Relaxed structures from a DFT study of vanadium (V, which isn't a vacancy) on B's site in BAs (F-43m)

They can include metastable forms and reference structures, such as a clean host or a free molecule. Learned potentials proposed many of the starting structures, and made any amorphous part.

A periodic cell (As27B26V, charge +1, net moment 1 μB), relaxed in DD-RSH-CAM with forces of up to 0.22 eV/Å left:
54
Lattice="-7.1767 0 7.1767 0 7.1767 7.1767 -7.1767 7.1767 0" pbc="T T T"
B -4.777 2.405 2.4
B -7.17 4.777 2.425
B -9.581 7.188 2.425
As -3.578 3.601 3.587
As -5.977 5.996 3.586
As -8.359 8.379 3.586
B -7.16 2.422 4.796
B -2.392 2.389 4.774
B -9.562 4.793 4.8
B -4.79 4.787 4.773
B -11.935 7.198 4.794
B -7.17 7.186 4.796
B -4.773 9.581 4.808
As -5.969 3.606 5.984
As -8.364 5.992 5.986
As -3.667 5.99 5.991
As -10.751 8.385 5.983
As -5.973 8.382 5.986
As -8.365 10.687 5.989
V -1.111 6.067 6.107
B -9.57 2.421 7.188
B -4.784 2.395 7.17
B -11.937 4.786 7.187
B -7.166 4.8 7.186
B -9.556 7.189 7.187
B -4.785 7.209 7.214
B -7.148 9.57 7.212
B -9.616 11.918 7.205
As -8.357 3.601 8.376
As -10.755 5.996 8.375
As -5.972 5.992 8.38
As -13.156 8.381 8.371
As -8.364 8.382 8.38
As -3.568 8.39 8.383
As -10.784 10.747 8.415
As -5.969 10.789 8.381
As -8.371 13.166 8.486
B -9.567 4.788 9.565
B -11.967 7.182 9.562
B -7.142 7.213 9.574
B -14.346 9.568 9.565
B -9.55 9.573 9.591
B -11.958 11.982 9.59
As -8.35 6 10.69
As -10.781 8.391 10.756
As -5.962 8.395 10.786
As -13.14 10.747 10.754
As -8.361 10.77 10.787
As -10.764 13.171 10.787
B -9.573 7.241 11.935
B -14.28 11.957 11.932
As -8.335 8.47 13.2
As -10.753 10.779 13.173
As -13.064 13.193 13.19

A periodic cell (As27B26V, charge -2), relaxed in DD-RSH-CAM:
54
Lattice="-7.1767 0 7.1767 0 7.1767 7.1767 -7.1767 7.1767 0" pbc="T T T"
B -4.772 2.408 2.4
B -7.188 4.8 2.4
B -9.559 7.164 2.401
As -3.574 3.606 3.586
As -5.971 5.993 3.579
As -8.363 8.384 3.577
B -7.172 2.402 4.815
B -9.558 4.796 4.802
B -4.799 4.784 4.785
B -11.946 7.184 4.81
B -7.167 7.189 4.794
B -9.572 9.559 4.783
As -5.96 3.587 5.99
As -8.361 5.994 5.99
As -3.681 5.968 6
V -1.165 6.015 5.997
As -10.765 8.397 5.99
As -5.967 8.386 5.99
As -8.394 10.674 6.004
B -9.552 2.404 7.161
B -11.95 4.809 7.165
B -7.163 4.795 7.193
B -9.558 7.193 7.193
B -4.786 7.199 7.204
B -11.95 9.582 7.224
B -7.151 9.569 7.201
B -9.603 11.924 7.193
As -13.189 8.343 8.339
As -8.363 3.586 8.378
As -10.768 5.997 8.38
As -5.964 5.995 8.387
As -8.354 8.391 8.385
As -3.563 8.383 8.37
As -10.76 10.775 8.421
As -5.97 10.796 8.37
As -8.292 13.238 8.385
B -9.563 4.793 9.557
B -11.951 7.213 9.587
B -7.139 7.214 9.569
B -14.32 9.58 9.583
B -9.547 9.574 9.61
B -11.96 11.981 9.614
As -8.347 6.009 10.652
As -10.736 8.36 10.798
As -5.961 8.392 10.787
As -13.179 10.791 10.797
As -8.346 10.774 10.786
As -10.757 13.184 10.786
B -7.147 4.848 11.98
B -9.521 7.186 11.973
B -11.948 9.587 11.979
As -10.756 10.779 13.175
As -8.238 8.424 13.274
As -13.101 13.28 13.255

A periodic cell (As27B26V, charge -2, net moment 2 μB), relaxed in DD-RSH-CAM:
54
Lattice="-7.1767 0 7.1767 0 7.1767 7.1767 -7.1767 7.1767 0" pbc="T T T"
B -4.766 2.415 2.407
B -7.185 4.801 2.412
B -9.56 7.168 2.411
As -3.564 3.618 3.595
As -5.97 6.005 3.579
As -8.351 8.383 3.577
B -7.169 2.425 4.8
B -9.557 4.797 4.804
B -4.784 4.804 4.79
B -11.932 7.186 4.803
B -7.165 7.19 4.8
B -9.552 9.574 4.789
As -5.956 3.595 5.991
As -8.358 5.995 5.992
As -3.657 5.984 6.024
V -1.144 6.038 6.019
As -10.757 8.397 5.991
As -5.966 8.388 5.995
As -8.368 10.708 6.021
B -9.554 2.417 7.173
B -11.94 4.81 7.177
B -7.158 4.798 7.193
B -9.554 7.196 7.194
B -4.781 7.202 7.217
B -11.973 9.556 7.223
B -7.151 9.577 7.213
B -9.64 11.9 7.275
As -13.21 8.309 8.31
As -8.354 3.589 8.381
As -10.763 6.003 8.383
As -5.962 5.997 8.39
As -8.353 8.392 8.389
As -3.558 8.39 8.38
As -10.801 10.728 8.405
As -5.965 10.802 8.38
As -8.395 13.137 8.405
B -9.553 4.802 9.557
B -11.96 7.223 9.576
B -7.136 7.214 9.571
B -14.309 9.563 9.567
B -9.557 9.572 9.607
B -11.958 11.97 9.606
As -8.337 6.01 10.666
As -10.756 8.365 10.781
As -5.955 8.4 10.787
As -13.165 10.768 10.775
As -8.349 10.778 10.782
As -10.756 13.181 10.783
B -9.53 7.25 11.946
B -14.269 12 11.935
B -11.947 9.584 11.984
As -8.308 8.455 13.203
As -10.757 10.781 13.179
As -13.086 13.227 13.211

A periodic cell (As27B26V), relaxed in DD-RSH-CAM:
54
Lattice="-7.1767 0 7.1767 0 7.1767 7.1767 -7.1767 7.1767 0" pbc="T T T"
B -4.775 2.407 2.399
B -7.177 4.794 2.406
B -9.566 7.179 2.406
As -3.575 3.606 3.582
As -5.975 6.005 3.574
As -8.351 8.379 3.574
B -7.16 2.411 4.813
B -2.393 2.381 4.766
B -9.557 4.798 4.806
B -4.801 4.787 4.765
B -11.942 7.196 4.811
B -7.165 7.19 4.794
B -4.768 9.586 4.818
As -5.96 3.601 5.99
As -8.357 5.997 5.987
As -3.68 5.96 6.002
V -1.168 6.01 6.028
As -10.752 8.394 5.989
As -5.97 8.384 5.991
As -8.396 10.678 6
B -9.551 2.407 7.183
B -11.948 4.808 7.183
B -7.161 4.801 7.188
B -9.552 7.194 7.189
B -4.78 7.201 7.211
B -11.943 9.586 7.197
B -7.154 9.578 7.209
B -9.626 11.915 7.198
As -13.165 8.363 8.33
As -8.351 3.596 8.376
As -10.758 6.003 8.376
As -5.965 5.993 8.385
As -8.359 8.388 8.385
As -3.565 8.389 8.378
As -10.775 10.754 8.433
As -5.968 10.794 8.376
As -8.349 13.187 8.405
B -9.563 4.791 9.549
B -11.951 7.205 9.572
B -7.137 7.216 9.57
B -14.324 9.577 9.571
B -9.542 9.573 9.61
B -11.959 11.986 9.609
As -8.35 6 10.654
As -10.759 8.383 10.79
As -5.958 8.397 10.789
As -13.15 10.767 10.787
As -8.354 10.777 10.793
As -10.757 13.175 10.792
B -7.153 4.837 11.951
B -9.522 7.186 11.954
As -10.748 10.785 13.179
As -8.251 8.429 13.281
As -13.099 13.283 13.277

A periodic cell (As27B26V, net moment 2 μB), relaxed in DD-RSH-CAM with forces of up to 0.17 eV/Å left:
54
Lattice="-7.1767 0 7.1767 0 7.1767 7.1767 -7.1767 7.1767 0" pbc="T T T"
B -4.773 2.407 2.41
B -7.172 4.78 2.433
B -9.576 7.185 2.434
As -3.57 3.608 3.595
As -5.971 5.999 3.593
As -8.356 8.384 3.593
B -7.17 2.426 4.797
B -9.562 4.794 4.803
B -4.784 4.793 4.786
B -11.93 7.187 4.797
B -7.165 7.19 4.804
B -9.561 9.571 4.787
As -5.968 3.604 5.988
As -8.362 5.993 5.989
As -3.652 6.011 5.991
As -10.751 8.386 5.987
As -5.967 8.387 5.993
As -8.341 10.702 5.99
V -1.1 6.081 6.114
B -9.568 2.422 7.181
B -4.794 2.385 7.179
B -11.935 4.788 7.181
B -7.164 4.802 7.191
B -9.554 7.19 7.191
B -4.782 7.211 7.215
B -7.144 9.572 7.215
B -9.603 11.925 7.233
As -8.358 3.597 8.376
As -10.759 5.995 8.376
As -5.968 5.996 8.382
As -13.17 8.364 8.363
As -8.358 8.386 8.383
As -3.565 8.392 8.387
As -10.78 10.751 8.4
As -5.964 10.791 8.386
As -8.362 13.173 8.492
B -9.562 4.793 9.566
B -11.968 7.191 9.563
B -7.144 7.209 9.577
B -14.337 9.565 9.564
B -9.551 9.579 9.587
B -11.953 11.979 9.587
As -8.351 6 10.702
As -13.141 10.751 10.748
As -10.777 8.39 10.751
As -5.963 8.392 10.79
As -8.356 10.775 10.787
As -10.759 13.175 10.786
B -9.585 7.257 11.929
B -14.264 11.945 11.931
B -11.948 9.583 11.982
As -8.349 8.47 13.184
As -10.754 10.779 13.179
As -13.066 13.18 13.178

A periodic cell (As27B26V, charge -1, net moment 1 μB), relaxed in DD-RSH-CAM with forces of up to 0.26 eV/Å left:
54
Lattice="-7.1767 0 7.1767 0 7.1767 7.1767 -7.1767 7.1767 0" pbc="T T T"
B -4.772 2.409 2.404
B -7.186 4.798 2.409
B -9.564 7.167 2.41
As -3.57 3.612 3.589
As -5.973 6.001 3.578
As -8.357 8.381 3.578
B -7.174 2.412 4.809
B -9.561 4.794 4.803
B -4.791 4.799 4.779
B -11.941 7.182 4.808
B -7.166 7.19 4.797
B -9.557 9.568 4.78
As -5.961 3.6 5.984
As -8.361 5.994 5.987
As -3.666 5.976 6.013
V -1.162 6.022 6.015
As -10.755 8.393 5.983
As -5.968 8.385 5.994
As -8.375 10.699 6.009
B -9.553 2.409 7.174
B -11.947 4.807 7.174
B -7.161 4.801 7.19
B -9.553 7.195 7.19
B -4.781 7.202 7.215
B -11.961 9.569 7.196
B -7.151 9.576 7.211
B -9.622 11.914 7.222
As -13.181 8.352 8.337
As -8.359 3.594 8.376
As -10.762 5.998 8.376
As -5.963 5.996 8.388
As -8.355 8.39 8.387
As -3.559 8.388 8.38
As -10.782 10.746 8.416
As -5.968 10.8 8.379
As -8.34 13.195 8.402
B -9.56 4.797 9.552
B -11.956 7.205 9.574
B -7.138 7.213 9.572
B -14.328 9.574 9.571
B -9.549 9.574 9.608
B -11.958 11.976 9.607
As -8.345 6.001 10.659
As -10.754 8.372 10.788
As -5.959 8.396 10.793
As -13.16 10.766 10.781
As -8.35 10.778 10.788
As -10.758 13.179 10.787
B -7.136 4.83 11.939
B -9.523 7.198 11.946
B -11.944 9.585 11.989
As -10.753 10.781 13.182
As -8.259 8.438 13.269
As -13.099 13.261 13.256

A periodic cell (As27B26V, charge -1, net moment 3 μB), relaxed in DD-RSH-CAM with forces of up to 0.11 eV/Å left:
54
Lattice="-7.1767 0 7.1767 0 7.1767 7.1767 -7.1767 7.1767 0" pbc="T T T"
B -4.768 2.411 2.413
B -7.174 4.787 2.429
B -9.57 7.181 2.431
As -3.563 3.616 3.598
As -5.968 6.009 3.579
As -8.345 8.385 3.579
B -7.167 2.429 4.801
B -9.558 4.796 4.807
B -4.785 4.8 4.788
B -11.927 7.19 4.802
B -7.164 7.19 4.802
B -9.553 9.57 4.788
As -5.96 3.598 5.994
As -8.358 5.995 5.993
As -3.646 6.011 5.997
As -10.755 8.395 5.994
As -5.966 8.389 5.992
As -8.342 10.709 5.995
V -1.092 6.088 6.109
B -9.563 2.424 7.182
B -11.932 4.795 7.184
B -7.161 4.799 7.193
B -9.554 7.193 7.194
B -4.781 7.212 7.218
B -11.975 9.555 7.219
B -7.143 9.575 7.216
B -9.618 11.913 7.273
As -13.223 8.303 8.289
As -8.35 3.59 8.38
As -10.762 6.004 8.382
As -5.965 5.996 8.387
As -8.356 8.389 8.387
As -3.56 8.394 8.389
As -10.798 10.733 8.386
As -5.961 10.797 8.388
As -8.405 13.129 8.471
B -9.554 4.799 9.564
B -11.975 7.225 9.555
B -7.143 7.211 9.582
B -14.306 9.553 9.552
B -9.558 9.581 9.591
B -11.951 11.971 9.592
As -8.348 6.005 10.711
As -10.784 8.382 10.745
As -13.15 10.746 10.745
As -5.959 8.396 10.793
As -8.352 10.776 10.784
As -10.758 13.178 10.785
B -9.592 7.289 11.937
B -14.24 11.939 11.938
B -11.947 9.585 11.978
As -8.356 8.469 13.169
As -10.755 10.779 13.179
As -13.066 13.184 13.176

A periodic cell (As27B26V, charge +1, net moment 3 μB), relaxed in DD-RSH-CAM with forces of up to 0.20 eV/Å left:
54
Lattice="-7.1767 0 7.1767 0 7.1767 7.1767 -7.1767 7.1767 0" pbc="T T T"
B -4.774 2.405 2.409
B -0.011 2.387 2.38
B -7.165 4.771 2.434
B -9.584 7.191 2.435
B -4.797 7.163 2.375
As -3.571 3.605 3.593
As -5.972 5.992 3.604
As -8.363 8.383 3.604
B -7.17 2.428 4.785
B -2.382 2.406 4.788
B -9.567 4.79 4.795
B -4.772 4.794 4.785
B -11.928 7.186 4.786
B -7.166 7.188 4.801
As -5.976 3.615 5.977
As -8.367 5.989 5.983
As -3.642 6.013 5.999
As -10.741 8.378 5.976
As -5.97 8.384 5.992
As -8.338 10.711 5.997
V -1.072 6.11 6.143
B -4.808 2.37 7.135
B -9.574 2.425 7.182
B -11.933 4.782 7.181
B -7.167 4.806 7.186
B -9.551 7.187 7.186
B -4.782 7.214 7.216
B -7.141 9.571 7.216
B -9.607 11.919 7.215
As -8.365 3.608 8.371
As -10.749 5.987 8.37
As -5.973 5.999 8.38
As -13.137 8.401 8.407
As -8.356 8.38 8.38
As -3.565 8.395 8.388
As -10.786 10.745 8.417
As -5.962 10.79 8.387
As -8.374 13.158 8.532
B -9.561 4.794 9.572
B -4.784 4.805 9.581
B -7.144 7.21 9.578
B -9.549 9.571 9.581
As -8.349 6 10.711
As -10.778 8.397 10.754
As -5.963 8.391 10.792
As -13.137 10.749 10.752
As -8.362 10.774 10.786
As -10.761 13.171 10.785
B -9.58 7.243 11.924
B -14.273 11.95 11.928
B -11.951 9.581 11.98
As -8.35 8.494 13.182
As -10.754 10.779 13.177
As -13.048 13.176 13.176

A periodic cell (As27B26V, net moment 2 μB), relaxed in HSE06 with forces of up to 0.13 eV/Å left:
54
Lattice="-7.1767 0 7.1767 0 7.1767 7.1767 -7.1767 7.1767 0" pbc="T T T"
V -1.079 1.022 1.108
B -4.788 2.402 2.388
As -3.581 3.587 3.567
As -5.967 5.969 3.564
As -8.378 8.35 3.655
B -2.396 2.403 4.786
B -4.778 4.777 4.78
B -7.148 7.153 4.785
As -5.964 3.562 5.958
As -8.361 5.968 5.961
As -3.566 5.967 5.96
As -10.757 8.35 5.955
As -5.966 8.363 5.964
As -8.348 10.757 5.956
B -7.138 4.79 7.144
B -9.556 7.166 7.165
B -4.777 7.155 7.152
B -11.931 9.558 7.157
B -7.168 9.555 7.167
B -9.566 11.926 7.16
As -8.354 3.654 8.337
As -10.766 5.969 8.34
As -5.969 10.764 8.337
As -5.962 5.97 8.356
As -13.055 8.385 8.394
As -8.359 8.356 8.355
As -3.645 8.364 8.362
As -10.75 10.738 8.355
As -8.362 13.04 8.358
B -11.952 11.935 9.545
B -9.569 4.789 9.56
B -11.928 7.166 9.579
B -7.163 7.164 9.558
B -9.553 9.548 9.562
B -14.282 9.614 9.581
B -7.167 11.929 9.577
B -9.615 14.317 9.607
As -8.353 5.96 10.75
As -5.961 8.352 10.747
As -10.744 8.352 10.754
As -8.354 10.732 10.754
As -13.147 10.779 10.787
As -10.787 13.105 10.776
B -9.561 7.162 11.933
B -7.161 9.549 11.942
B -11.945 9.55 11.949
B -9.545 11.935 11.952
B -14.313 11.969 11.967
B -11.959 14.322 11.957
As -8.362 8.345 13.063
As -10.787 10.78 13.139
As -13.207 13.207 13.189
B -9.564 9.597 14.257
B -11.972 11.976 14.304

A periodic cell (As27B26V, net moment 2 μB), relaxed in DD-RSH-CAM with forces of up to 0.14 eV/Å left:
54
Lattice="-7.1767 0 7.1767 0 7.1767 7.1767 -7.1767 7.1767 0" pbc="T T T"
V -1.071 1.02 1.103
B -4.788 2.403 2.387
As -3.581 3.587 3.567
As -5.968 5.968 3.562
As -8.379 8.351 3.656
B -2.397 2.403 4.785
B -4.779 4.777 4.779
B -7.148 7.152 4.784
As -5.963 3.562 5.957
As -8.362 5.967 5.961
As -3.566 5.966 5.959
As -10.757 8.351 5.955
As -5.967 8.364 5.963
As -8.349 10.757 5.956
B -7.137 4.79 7.144
B -9.555 7.166 7.164
B -4.777 7.154 7.152
B -11.928 9.562 7.157
B -7.168 9.555 7.167
B -9.567 11.924 7.16
As -8.352 3.65 8.337
As -10.765 5.968 8.338
As -5.969 10.765 8.336
As -5.962 5.97 8.356
As -13.046 8.387 8.393
As -8.359 8.356 8.354
As -3.645 8.364 8.361
As -10.75 10.739 8.356
As -8.369 13.032 8.363
B -11.952 11.936 9.547
B -9.568 4.787 9.558
B -11.925 7.164 9.579
B -7.163 7.164 9.557
B -9.553 9.548 9.562
B -14.275 9.613 9.588
B -7.167 11.926 9.578
B -9.615 14.309 9.607
As -8.351 5.959 10.748
As -5.96 8.352 10.747
As -10.744 8.351 10.753
As -8.354 10.731 10.754
As -13.146 10.782 10.793
As -10.79 13.108 10.781
B -9.562 7.16 11.929
B -11.944 9.55 11.95
B -7.161 9.55 11.94
B -9.546 11.936 11.952
B -14.313 11.972 11.971
B -11.962 14.323 11.961
As -8.361 8.342 13.056
As -10.79 10.783 13.138
As -13.217 13.217 13.199
B -9.569 9.597 14.249
B -11.977 11.98 14.303
